Calculated properties

According to DFT-r2SCAN, BeZn2P2 (P42/nmc, #137) has a ΔE_f of -0.2 eV atom⁻¹.
At the DFT-r2SCAN level, Be5Zn7P8 (P-4m2) shows a ΔE_f of -0.3 eV atom⁻¹.
According to DFT-r2SCAN, Hf3TaO (Pm-3m, #221) has a ΔE_f of -1.1 eV atom⁻¹.
At the DFT-r2SCAN level, Sr2La10Ga10HfSiO36 (P3) shows a ΔE_f of -3.0 eV atom⁻¹.
At the DFT-r2SCAN level, Er2RuIr (P4/mmm) shows a ΔE_f of -0.7 eV atom⁻¹.
At the DFT-r2SCAN level, TaW3B2 (Fmm2, #42) shows a ΔE_f of -0.4 eV atom⁻¹.
According to DFT-r2SCAN, Mn4Fe10AlB4 (P-4m2, #115) has a ΔE_f of -0.2 eV atom⁻¹.
According to DFT-r2SCAN, PbSn3O8 (P2/m) has a ΔE_f of -1.6 eV atom⁻¹.
At the vdW-DF-cx level, MgTi2N2 (P-3m1, #164) shows a ΔE_f of -1.1 eV atom⁻¹.
At the DFT-r2SCAN level, Ti3Mo5C3 (P4/mmm, #123) shows a ΔE_f of -0.5 eV atom⁻¹.
According to DFT-r2SCAN, HfNF (I41md, #109) has a ΔE_f of -2.6 eV atom⁻¹.
At the DFT-r2SCAN level, ZrAl3 (P63/mmc, #194) shows a ΔE_f of -0.4 eV atom⁻¹. When ZrAl3 (D023 tetragonal (tI16), I4/mmm) is measured, the formation enthalpy is -206.4 kJ/mol (298 K, solution calorimetry in liquid Al).
At the DFT-r2SCAN level, Ho2PtAl3 (P63/mmc, #194) shows a ΔE_f of -0.9 eV atom⁻¹.
At the DFT-r2SCAN level, Ta4OsC3 (P63/mmc, #194) shows a ΔE_f of -0.6 eV atom⁻¹.
According to DFT-r2SCAN, NiCuAl3 (P3m1) has a ΔE_f of -0.5 eV atom⁻¹.
According to DFT-r2SCAN, Ti2Ni8IrPtAl4 (Pmmm, #47) has a ΔE_f of -0.6 eV atom⁻¹.
According to DFT-r2SCAN, Mn3Co4Al (Im-3m, #229) has a ΔE_f of -0.2 eV atom⁻¹.
According to DFT-r2SCAN, NbMo2BC (Cmcm) has a ΔE_f of -0.4 eV atom⁻¹.
At the DFT-r2SCAN level, HfTa2B2 (P4/mbm, #127) shows a ΔE_f of -0.6 eV atom⁻¹.
According to DFT-r2SCAN, ZnS2 (Pa-3, #205) has a ΔE_f of -0.5 eV atom⁻¹.
According to DFT-r2SCAN, CaCo2O4 (Cmcm, #63) has a ΔE_f of -1.8 eV atom⁻¹.
According to DFT-r2SCAN, TlPbBiMg3In2O12 (R3, #146) has a ΔE_f of -1.8 eV atom⁻¹.
According to r2SCAN+rVV10, BeTiN2 (Pna21) has a ΔE_f of -1.5 eV atom⁻¹.
At the DFT-r2SCAN level, ErReB4 (Pbam) shows a ΔE_f of -0.7 eV atom⁻¹.